Calculated properties

With BEEF-vdW, we obtain for ScMnCl₅ (C2/c, #15) (spins parallel) a max. atomic spin moment ms of 4.416 μ_B. With PET-OMat-S (machine-learned potential), we obtain for SrRuCuZn (R3m, #160) an elastic stiffness c44 of 12.13 GPa and a Poisson's ratio from the Hill-averaged bulk and shear moduli of 0.311. With DFT-HSE06, we obtain for Sc₄PtAg₃ (P4/mmm, #123) a bulk elastic modulus of 95 GPa. Calculations on CsRbZnFeH₆ (P3m1, #156) with DFT-PBEsol yield a frequency of the lowest Γ-point optical mode (negative values denote imaginary frequencies) of 56.11 cm⁻¹. With r2SCAN+D3(BJ), we obtain for alpha-nitrogen (N) (-3.6% uniaxial strain along [110], other dimensions held) a calculated band-gap energy of 7.61 eV. In the lab, N2 (Pa-3) shows an optical gap of 8.5 eV (film, 6 K, VUV absorption). Calculations on PdNiInSb (P4mm, #99) with LAK yield a DOS within ~0.2 eV of EF of 0.382 states/eV per atom and an average vF of 5.770 10⁵ m/s. With Vashishta (force field), we obtain for 36H-SiC (+2.25% shear strain between [0001] and [11-20]) a strain energy per atom of 2.043 meV per atom and a shear stress σs of 2.757 GPa. Calculations on Fe₂NiSn₃ (Cmmm, #65) with DFT-PBEsol yield a calculated band-gap energy of 0.00 eV.